Task: estimate the LAK result for GeO$_4$Ti (No. 65).
Answer: cell volume per atom 10.2 A^3/atom

Task: estimate the DFT-PBE result for C$_3$Ge$_3$Pb$_2$Si$_4$ (No. 156) (at 1.5 GPa).
Answer: density of states N(E) averaged over approximately E$_F$ ± 0.4 eV 0.220 states/eV per atom

Q: What does DFT (LDA) give for AlAsGaN (No. 156) (-3% biaxial strain in the (0001) plane, other dimensions held)?
A: The strain-induced change in total energy is 21.66 meV per atom and the average in-plane stress (tensile positive) is -7.635 GPa.

Task: estimate the PBEsol+D3(BJ) result for Cl$_2$CuLi (No. 160) (at 1.5 GPa).
Answer: computed band gap 1.41 eV

Task: estimate the rigid-ion Morse (force field) result for tetragonal BaTiO3 (P4mm) (remark: doubtful).
Answer: cell volume per atom 12.8 A^3/atom
Measurements on it find a volume of 12.86 Å³/atom (diffraction).

Task: estimate the AM05 result for Fe$_3$Mo$_3$Sn$_2$ (No. 38) (+2.4% uniaxial strain along [001]).
Answer: density of states N(E) averaged over approximately E$_F$ ± 0.2 eV 0.687 states/eV per atom, spin polarisation in the vicinity of the Fermi level -3.30 % and largest on-site spin moment 2.296 Bohr magnetons

Task: estimate the DFT-PBEsol result for a sheet of GeBi2Te4.
Answer: CBM depth below vacuum 4.22 eV

Q: What does HSE06@PBE give for ordered In$_{0.5}$Ga$_{0.5}$Se (No. 160)?
A: The computed band gap is 0.96 eV.

Task: estimate the DFT (LDA) result for CoNi2Mn (P2/m).
Answer: magnetic moment 1.01 μ_B/atom

Q: What does DFT-PBE give for ordered Sn$_{0.75}$Si$_{0.75}$Ge$_{0.5}$C (No. 8) (+3% biaxial strain in the (001) plane)?
A: The density of states N(E) averaged over approximately E$_F$ ± 0.4 eV is 0.116 states/eV per atom.

Q: What does SevenNet-l3i5 (machine-learned potential) give for AsCl$_5$Mg$_4$ (No. 189)?
A: The bulk elastic modulus is 37 GPa.

Q: What does DFT (LDA) give for NNbTa (No. 156)?
A: The density of states N(E) averaged over approximately E$_F$ ± 0.2 eV is 0.374 states/eV per atom and the avg. Fermi velocity v$_F$ is 6.473 10⁵ m/s.

Q: What does PBE+D3(BJ) give for HgNSe$_3$ (No. 12)?
A: The heat of formation is 0.44 eV/atom.

Q: What does PBE+U give for MnGaAlO4 (Imma)?
A: The largest on-site spin moment is 4.590 Bohr magnetons.

Q: What does DFT-PBEsol give for N$_2$NbZr (No. 123) (-4.5% biaxial strain in the (001) plane)?
A: The a-axis length is 3.010 Å, the length of lattice vector c is 4.534 Å, the D$_{calc}$ is 8.578 g/cm3, the mean NN distance is 2.128 Å, the minimum distance from Nb to its nearest neighbors is 2.128 Å and the maximum first-shell Nb–neighbour separation r$_{max}$ is 2.267 Å.

Task: estimate the DFT-r2SCAN result for SiO2 (P6422) (+3% uniaxial strain along [1-100]).
Answer: electron effective mass m* 0.52 m_0
As measured, SiO2 (amorphous) has an electron mass of 0.5 m_e (film, tunnelling effective mass, thermally grown thin oxide, Fowler-Nordheim tunnelling).

Q: What does DFT-r2SCAN give for AlAs$_2$Ga$_2$Sb (No. 8) (-2% biaxial strain in the (001) plane) (remark: doubtful)?
A: The electron effective mass m* is 0.08 m_0.

Q: What does MACE-MPA-0 (machine-learned potential) give for F$_4$KMnNa (No. 38)?
A: The cell volume per atom is 16.4 A^3/atom.

Q: What does DFT-PBEsol give for ordered In$_{0.5}$Ga$_{0.5}$Sb (No. 156) (remark: without LO-TO splitting)?
A: The highest Γ-point phonon frequency is 204 cm⁻¹.

Task: estimate the DFT-PBEsol result for a 2D sheet of ordered SnS$_{1.5}$Se$_{0.5}$.
Answer: mean NN distance 2.592 Å, thickness d from the bottommost to the topmost atom 3.095 Å, a-axis length 3.685 Å, b lattice parameter 6.378 Å and mean distance between the tin site and the 6 closest atoms 2.605 Å

Q: What does DFT-PBEsol give for layered Li2MnO3 (C2/m) (+1.5% uniaxial strain along [100], other dimensions held) (remark: not the ground state)?
A: The largest on-site spin moment is 2.422 Bohr magnetons, the strain-induced change in total energy is 1.657 meV per atom and the uniaxial stress σ (positive in tension) is 4.311 GPa.
When unstrained Li2MnO3 (C2/m) is measured, the ordered moment is 2.345 μB (for Mn, 6 K, neutron powder diffraction).

Q: What does EAM (force field) give for TiMo2 (Fmmm) (+2% uniaxial strain along [010])?
A: The strain-induced change in total energy is 5.109 meV per atom and the uniaxial stress σ (positive in tension) is 5.063 GPa.

Task: estimate the PW91 result for VGeSi (Fdd2) (remark: doubtful: it includes the strain energy of another functional's geometry).
Answer: heat of formation -0.21 eV/atom

Q: What does DFT-PBE give for Cu$_4$In$_3$Sn (No. 25) (-1.2% uniaxial strain along [001])?
A: The density of states N(E) averaged over approximately E$_F$ ± 0.2 eV is 0.336 states/eV per atom and the uniaxial stress σ (positive in tension) is -1.173 GPa.

Task: estimate the DFT-PBEsol result for HfN$_4$V$_3$ (No. 123) (on the lattice of HfTi3N4).
Answer: magnetic moment 0.14 μ_B/atom

Q: What does MEAM (force field) give for Co$_2$FeMnNi$_4$ (No. 25) (+1% uniaxial strain along [001])?
A: The strain-induced change in total energy is 0.578 meV per atom and the uniaxial stress σ (positive in tension) is 1.663 GPa.

Q: What does optB88-vdW give for AsBrV (No. 156) (+2% uniaxial strain along [1-100], other dimensions held)?
A: The magnetic moment is 0.30 μ_B/atom.

Task: estimate the SevenNet-0 (machine-learned potential) result for TiSiO$_4$ (titanium orthosilicate) (No. 216) (started as F-43m).
Answer: shear modulus (VRH average) 24.45 GPa, modulus of elasticity (Hill average) 68.61 GPa, C11 139.1 GPa, C12 106.9 GPa, C44 32.38 GPa and ν$_{VRH}$ 0.403

Task: estimate the r²SCAN+SOC result for WC-type hafnium nitride (remark: doubtful: it includes the strain energy of another functional's geometry).
Answer: energy difference ΔE vs. the rock salt (B1) structure 400.0 meV per atom

Task: estimate the DFT-PBEsol result for Cr$_2$CuScSe$_6$ (No. 146) (on the lattice of CuAlCr2Se6).
Answer: mean NN distance 2.487 Å and mean distance between the scandium site and the 7 closest atoms 2.668 Å

Q: What does DFT-PBEsol give for CdMg3S4 (P3m1)?
A: The heat of formation is -1.23 eV/atom.

Task: estimate the DFT-PBE result for HfO2 (P42/nmc) (+1.5% uniaxial strain along [100]).
Answer: computed lowest direct band-gap energy E$_{dir}$ 4.676 eV
In experiments on unstrained HfO2 (phase not stated), the smallest direct gap is 5.9 eV.